Formula, Symmetry, System, Method, Result, lab value
Mg3BN3, P4/mmm, +2.4% shear strain between [110] and [001], DFT (PBEsol), theoretical smallest direct gap 0.395 eV, -
K5LiO2Po, No. 123, -, hybrid DFT (HSE06), theoretical smallest direct gap 1.996 eV, -
ordered BaSe0.75Te0.25, No. 139, -, hybrid DFT (HSE06), theoretical smallest direct gap 2.671 eV, -
ordered Cd0.5Hg0.5S, No. 115, -, optB88-vdW, theoretical smallest direct gap 0.241 eV, -
ordered ZnS0.5Se0.5, No. 31, -, hybrid DFT (HSE06), theoretical smallest direct gap 2.758 eV, -
CdPb2S3, No. 71, (001)-plane biaxial strain: +1.6%, DD-RSH-CAM, theoretical smallest direct gap 1.720 eV, -
zinc aluminum selenide, No. 121, (110)-plane biaxial strain: -2%, HISS, "theoretical smallest direct gap 3.326 eV; energy relative to the unstrained cell 6.925 meV/atom; mean in-plane stress, positive in tension -2.406 GPa", "unstrained ZnAl2Se4 (I-4): band gap = 3.52 eV (13 K, optical energy gap)"
ordered In0.875Al0.125P, No. 160, -, PBE0-1/3, theoretical smallest direct gap 2.720 eV, -
Ba2CdS4Sr, No. 65, -, RS-DDH, theoretical smallest direct gap 2.611 eV, -
Br2ClSi, No. 12, at 0.5 GPa, evGW@r2SCAN, theoretical smallest direct gap 7.607 eV, -
chalcopyrite silver thioaluminate, -, -, MS2, theoretical smallest direct gap 2.340 eV, "band gap = 3.13 eV (single crystal, room-temperature gap)"
AgInO8Te2, No. 12, -, BLYP, theoretical smallest direct gap 0.569 eV, -
Al3NP2, No. 156, (0001)-plane biaxial strain: -2%, B3PW91, theoretical smallest direct gap 1.193 eV, -
Li2BaSrP2, P-3m1, -, PBE0, theoretical smallest direct gap 2.512 eV, -
Al2S4Te, No. 12, -, HSE06+D3, theoretical smallest direct gap 2.668 eV, -
rutile hafnium(IV) oxide, -, (001)-plane biaxial strain: +1%, DFT (LDA), theoretical smallest direct gap 3.764 eV, "unstrained HfO2 (monoclinic, P21/c): smallest direct gap = 5.61 eV (powder, 300 K, diffuse reflectance)"